DFT results

At the DFT-PBE level, a sheet of CdMnCl4 (+2.4% biaxial strain in its plane) shows a magnetization M of 0.83 μB per atom.
According to DFT-PBEsol, TiNBr (Cmmm) (at 6 GPa) has an electronic DOS in a window of about ±0.2 eV centered on the Fermi energy of 0.270 states/eV per atom.
According to PBE+D3(BJ), WMoS2Se2 (P3m1) (+3% (0001) biaxial strain) has a lattice parameter a of 3.310 angstrom, a c-axis lattice parameter of 12.28 angstrom, a ρ of 7.155 g/cc, a mean nearest-neighbor separation of 2.469 angstrom, a shortest bond length from Se to its first coordination sphere of 2.544 angstrom and a maximum first-shell bond length around selenium of 2.550 angstrom.
According to DFT-PBEsol, rocksalt SrSe (remark: without LO-TO splitting) has a highest optical phonon frequency at Γ of 137 cm-1. Experimentally, it has a zone-centre TO phonon of 141 cm⁻¹.
According to PET-OMat-S (machine-learned potential), MnIrB2P2 (P1) (remark: doubtful: this method may have relaxed the cell to another structure than the given one; without LO-TO splitting) has a highest optical phonon frequency at Γ of 656 cm-1.
At the DFT-PBEsol level, Pd2TeSe3 (P2_1) (+0.8% (010) biaxial strain) shows a lattice parameter a of 6.307 angstrom, a b of 6.193 angstrom, a c-axis lattice parameter of 6.318 angstrom, a ρ of 7.770 g/cc, a mean nearest-neighbor separation of 2.560 angstrom and a shortest bond length from Se to its first coordination sphere of 2.516 angstrom.
According to PBEsol0, Sc2Ge2Te5 (P-3m1) has a calculated Eg^dir of 1.703 eV.
At the DFT-PBE level, Co (Im-3m) shows a V/N of 11.2 Å3/atom. When Co (Fm-3m) is measured, the volume is 11.13 Å³/atom (diffraction).
At the MACE-MPA-0 (machine-learned potential) level, wurtzite SiGe (P63mc) (-1.2% uniaxial strain along [0001]) shows a lowest zone-center optical phonon frequency (negative if imaginary) of 91.69 cm-1.
At the DFT-PBE level, MoNi2Al (Fm-3m) (remark: doubtful: it includes the strain energy of another functional's geometry) shows an E_f of -0.17 eV per atom.
According to DFT-PBE, MgZnO2 (Pmn21) (-1.6% uniaxial strain along [001]) has a lowest zone-center optical phonon frequency (negative if imaginary) of 76.80 cm-1.
At the DFT-PBE level, WCrO4 (Cmmm) (under uniaxial strain of +1.5% in the [001] direction, other dimensions fixed) shows a calculated Eg of 0.00 eV.
At the DFT (r2SCAN) level, ZnHgSSe (Pmm2) shows a V/N of 24.2 Å3/atom.
At the DFT-PBE level, Ca2Co3As4 (I4/mmm) shows a maximum atom-resolved spin moment of 0.210 μ_B.
At the DFT (r2SCAN) level, MnSe2O6 (P21/c) (+1.5% uniaxial strain along [001]) shows a magnetization M of 0.33 μB per atom.
At the PET-OMat-S (machine-learned potential) level, TaW2Ge3Si3 (I4mm) shows an arithmetic mean of the Voigt and Reuss shear moduli of 135.2 GPa, a Young's modulus (Voigt–Reuss–Hill average) of 324.0 GPa, an elastic stiffness coefficient c11 of 298.6 GPa, an elastic stiffness coefficient c12 of 138.7 GPa, an elastic stiffness coefficient c13 of 82.20 GPa and an elastic stiffness coefficient c33 of 412.6 GPa.
According to DFT (r2SCAN), MgZn3O4 (Cc) has a V/N of 11.9 Å3/atom.
According to MACE-MPA-0 (machine-learned potential), YScN2 (P4/mmm) (under +1.8% shear between [001] and [110]) has a total energy per atom referenced to zero strain of 2.002 meV/atom and a shear stress τ of 2.680 GPa.
At the MACE-MPA-0 (machine-learned potential) level, alpha-Zr (P63/mmc) shows a lowest zone-center optical phonon frequency (negative if imaginary) of 63.61 cm-1.
At the WC level, CsPbClBr2 (P4/mmm) (at 1.5 GPa) shows a V/N of 37.2 Å3/atom.
According to HSE06@PBE, LiBiTe2 (R-3m) has a calculated Eg of 1.47 eV.
According to DFT-PBEsol, a 2D sheet of MoS2 (biaxial in-plane strain ε = -1%) has a total energy per atom referenced to zero strain of 3.039 meV/atom and an average in-plane stress (tensile positive) of -1.488 N/m.
At the DFT-PBE level, willemite-II Si3N4 (P = 10 GPa) shows a lowest zone-center optical phonon frequency (negative if imaginary) of 274.7 cm-1 and an average high-frequency dielectric constant of 4.626. When Si3N4 (phase not stated) at ambient pressure is measured, the electronic permittivity is 4.
According to vdW-DF-cx, zincblende GaP (F-43m) has a Voigt-Reuss-Hill Poisson ratio ν_VRH of 0.240, a Vickers hardness (empirical model) of 7.878 GPa, a longitudinal wave speed cL in a polycrystal of 6.078 km s⁻¹, a transverse wave speed cT in a polycrystalline solid of 3.553 km s⁻¹ and an elastic Debye temperature θD of 430.5 K. When it is measured, the Poisson's ratio is 0.31 (single crystal), the nanoindentation hardness is 11 GPa (Berkovich tip), the longitudinal speed of sound is 6.32 km/s (298 K), the transverse speed of sound is 3.75 km/s and the Debye temperature is 445 K (zincblende).